| formula | space group | system | method | remark | result | experimental value |
|---|---|---|---|---|---|---|
| NiCu2Sn4 | C2/m | - | r²SCAN | - | crystal density 8.27 g/cm3; E_compound − E_competing phases 51 meV per atom; atomization energy per atom 3.63 eV/atom; Fermi-level density of states 0.33 per eV per atom | - |
| K3SrCaY3Mn4O16 | Pm | - | r²SCAN | - | crystal density 4.72 g/cm3; E_compound − E_competing phases 38 meV per atom; atomization energy per atom 5.44 eV/atom | - |
| Hf4Ti4C5As2 | Pmma | - | r²SCAN | - | magnetization M 0.0 Bohr magnetons per atom | - |
| CsTlF3 | Fm-3m | - | HSE | - | theoretical electronic band gap 3.2 eV | - |
| Ni₂ZrHf | Pmc2₁, #26 | - | r²SCAN | - | average energy of a set of vacancies 2.17 eV | - |
| Gd3GaO | Pm-3m | (111) surface | r²SCAN | - | surface energy per unit area 1.1 J m⁻² | - |
| chalcopyrite InAgSe₂ | I4̄2d, #122 | H interstitial defect (Hᵢ) | a hydrogen-like model (on r2SCAN's band mass) | a hydrogen-like estimate | donor energy level below the bottom of the conduction band 0.01 eV; energy separation between the deepest defect level and the nearest band edge 0.01 eV | - |
| Sc₂CSe | Fd3̄m, #227 | (100) slab | RPBE | - | RPBE adsorption energy of N -0.74 eV | - |
| Si4B4O7N4H2 | P-1 | - | r²SCAN | - | theoretical minimum vertical gap between the valence and conduction bands 5.32 eV | - |
| Zr2InN | P63/mmc | (10-10) surface | r²SCAN | - | non-dissociative H₂ adsorption energy with the r2SCAN functional -0.23 eV | - |
| Pt7Ag9Ga2 | P3m1 | - | r²SCAN | - | formation energy from the elements -0.2 eV/atom | - |
| orthorhombic Ag₈GeS₆ | - | - | HSE | - | volume 21 Å3/atom | volume 19.99 Å³/atom (diffraction) |
| CaSr₂As₄ | Fdd2, #43 | - | r2SCAN+rVV10 | - | magnetization M 0.0 Bohr magnetons per atom | - |
| MgAg₂GeTe₄ | I4̄2m, #121 | (102) slab | r2SCAN+rVV10 | - | surface energy per unit area 0.4 J m⁻² | - |
| IrRuMgLiSi₂ | P222₁, #17 | - | r²SCAN | - | modulus of elasticity in shear 53 GPa; Young's modulus 134 GPa | - |
| Y₃La₅O₁₂ | P1, #1 | (310) slab | r²SCAN | - | surface energy per unit area 1.0 J m⁻² | - |